Computed values

1. ordered Mg$_{0.25}$Zn$_{0.25}$Cd$_{0.5}$O in P$\bar{4}$m2, SL with (m, n) = (2, 2): WC volume per atom 14 A^3/atom
2. ordered Ta$_{0.25}$Nb$_{0.75}$C in Pmm2: MACE-MPA-0 (machine-learned potential) volume per atom 11 A^3/atom
3. HfSSe in C2/m: r²SCAN+D3(BJ) volume per atom 24 A^3/atom
4. W$_4$AlTi in Cmme, SL with (m, n) = (2, 2): GGA-PBEsol volume per atom 16 A^3/atom
5. FeScBi$_2$O$_6$ in R3, SL with (m, n) = (1, 1): GGA-PBE volume per atom 14 A^3/atom
6. PtK$_2$S$_2$ in Immm: LDA volume per atom 23 A^3/atom [experiment: volume = 23.82 Å³/atom (diffraction)]
7. NbTaCTe in Imm2: PET-OMAD-S (machine-learned potential) volume per atom 16 A^3/atom
8. GaInNAs in Pm, SL with (m, n) = (1, 1): LAK volume per atom 20 A^3/atom
9. ordered MgTe$_{0.5}$Se$_{0.5}$ in P4/nmm, SL with (m, n) = (2, 2): SevenNet-l3i5 (machine-learned potential) volume per atom 24 A^3/atom
10. RuZrSn$_2$O$_6$ in R3m: MACE-MPA-0 (machine-learned potential) volume per atom 14 A^3/atom
11. RuTiSrBaO$_6$ in P4mm, SL with (m, n) = (1, 1): SevenNet-0 (machine-learned potential) volume per atom 13 A^3/atom
12. ordered In$_{0.25}$Ga$_{0.25}$Al$_{0.5}$P in R3m, SL with (m, n) = (2, 2): GFN1-xTB (tight binding) volume per atom 23 A^3/atom